Computed values

| Formula | Symmetry | Theory | ΔEf [eV atom⁻¹] | observed |
|---|---|---|---|---|
| LaPO4 | P21/c | revPBE | -2.85 | formation enthalpy = -1994 kJ/mol (powder, 298 K, oxide melt solution calorimetry) |
| CaC2-type LuC2 | I4/mmm, no. 139 | HSE06 | -0.17 | formation enthalpy = -117 kJ/mol, or -0.404 eV/atom (298 K) |
| Nb3Ir | Pm-3n, no. 223 | optB88-vdW | -0.43 | - |
| BaHo2ZnO5 | Pnma, no. 62 | B3LYP | -3.15 | - |
| Cs2CuCl4 | Pnma | RPBE | -1.39 | - |
| ZnSc2S4 | Fd-3m | PBE | -1.60 | - |
| sillenite-type Bi12TiO20 | - | HSE06 | -1.31 | - |
| ZnIn2Te4 | I-4, no. 82 | r2SCAN+D4 | -0.49 | - |
| VCo3 | P63/mmc, no. 194 | r2SCAN+rVV10 | -0.05 | - |
| hexagonal Mn5Si3 | - | r2SCAN+rVV10 | -0.40 | formation enthalpy = -48 kcal/mol (D88, 298 K) |
| Ba2GdNbO6 double perovskite | I4/m, no. 87 | PBE0 | -3.18 | - |
| antifluorite Rb2O | - | vdW-DF-cx | -1.04 | formation enthalpy = -330 kJ/mol, or -1.14 eV/atom (antifluorite, 298 K) |
| tetragonal TlSe | - | r2SCANh | -0.40 | formation enthalpy = -14.65 kcal/mol (298 K) |
| La3Se4 | I-43d, no. 220 | HSEsol | -2.28 | formation enthalpy = -1340 kJ/mol (298 K) |
| monoclinic Ag2Te | - | B3LYP | -0.18 | formation enthalpy = -36 kJ/mol (298.15 K) |
| Ni3B | Pnma, no. 62 | BEEF-vdW, with its ensemble's spread | -0.23 | formation enthalpy = -88.9 kJ/mol (orthorhombic, 298 K) |
| KYbSiS4 | P21, no. 4 | r2SCAN, corrected for spin-orbit coupling | -1.51 | - |
| CsYTe3O8 | R-3, no. 148 | PBE+D3 | -1.74 | - |
| AlB2-type TiB2 | - | vdW-DF-cx | -1.12 | formation enthalpy = -323.8 kJ/mol (298 K) |
| RhSi | P21/c, no. 14 | OFR2 | -0.77 | RhSi (P213): formation enthalpy = -122.17 kJ/mol |
| Na2SiO3 | Cmc21, no. 36 | r²SCAN | -2.56 | formation enthalpy = -372.06 kcal/mol, or -2.689 eV/atom (298 K, crystalline, from the elements) |
| skutterudite RhSb3 | - | HSE06+D3 | -0.57 | formation enthalpy = -140 kJ/mol (give or take 0.022, by direct synthesis calorimetry) |
| MnGeP2 chalcopyrite | - | vdW-DF-cx | -0.05 | - |
| LaIr3 | R-3m | r2SCAN+rVV10 | -0.56 | - |